Computed values

## ZrPo [P63/mmc]
rev-vdW-DF2 results
V/N: 27 Å^3/atom
lab value: volume 24.30 Å³/atom (diffraction)